[DFT-PBEsol] Ni2PtAg3Bi6 (R-3), -1% biaxial strain in the (0001) plane: theoretical bandgap = 0.00 eV
[rMGGAC] Al2O3 (Cmc21), +1% biaxial strain in the (001) plane: theoretical bandgap = 5.27 eV; vs lab value: unstrained Al2O3 (corundum (alpha), R-3c): optical gap 8.8 eV (300 K, optical spectroscopy)
[vdW-DF3-opt2] ordered Cd0.5Hg0.5S (I-42d) (remark: doubtful: the gap is so narrow that the bands may be crossed or inverted): theoretical bandgap = 0.07 eV
[DFT-PBEsol] Fr2Li3I5 (C2/m): theoretical bandgap = 3.56 eV
[r2SCAN+D3(BJ)-ATM] FrAgCu2Se2 (C2/m): theoretical bandgap = 1.81 eV
[GLLB-SC] MgCdHgTe3 (P-4m2): theoretical bandgap = 1.27 eV
[r2SCAN+D3(BJ)] ScInS3 (P21/m), +1.5% uniaxial strain along [010], other dimensions held: theoretical bandgap = 2.07 eV
[DFT-HSE06] SnSe2 (R-3m): theoretical bandgap = 0.99 eV; vs lab value: SnSe2 (trigonal, P-3m1): band gap 0.97 eV (indirect)
[DFT-HSE06] CaCdAg4S4 (C2/m): theoretical bandgap = 0.93 eV
[HSEsol] GdSnN (P4/nmm): theoretical bandgap = 0.00 eV
[HSE06+D3(BJ)] SeS2 (C2), uniaxially strained by +0.5% along [010]: theoretical bandgap = 2.37 eV
[DFT-HSE06] Ge5SiN8 (F-43m), +0.75% biaxial strain in the (111) plane: theoretical bandgap = 3.18 eV
[DFT-HSE06] NaAcTe2 (P6_3/mmc): theoretical bandgap = 2.16 eV
[MS-B86bl] In3P2As (P-3m1), +1% uniaxial strain along [0001]: theoretical bandgap = 0.00 eV
[DFT-r2SCAN] ordered Ga0.5Al0.5As (P2_1/m), using the GaAlP2 cell parameters: theoretical bandgap = 0.40 eV
[DFT-HSE06] RbNaLiSb (R3m): theoretical bandgap = 0.64 eV
[DFT-r2SCAN] Mg6Se5O (P31m): theoretical bandgap = 2.68 eV
[DD-PBE0] Sr3As2 (P-3m1): theoretical bandgap = 1.17 eV
[GLLB-SC] Y2Ge2O7 (C2/m), (001) biaxial strain, ε∥ = +2%, ε⊥ = 0: theoretical bandgap = 7.09 eV
[rSCAN] BaMg2Au2 (I4/mmm): theoretical bandgap = 0.00 eV
[vdW-DF-cx] Ti3Cu2Al (P4/mmm): theoretical bandgap = 0.00 eV
[AM05] Fr2AgScBr2Cl4 (I4/mmm): theoretical bandgap = 2.86 eV
[DD-r2SCANH] SiGe3O8 (P1): theoretical bandgap = 8.58 eV
[DFT-PBEsol] ordered Ga0.75Al0.25N (R3m): theoretical bandgap = 2.10 eV; vs lab value: Ga0.75Al0.25N (alloy, P63mc): band gap 3.95 eV (film, 106 nm, 300 K, spectroscopic ellipsometry)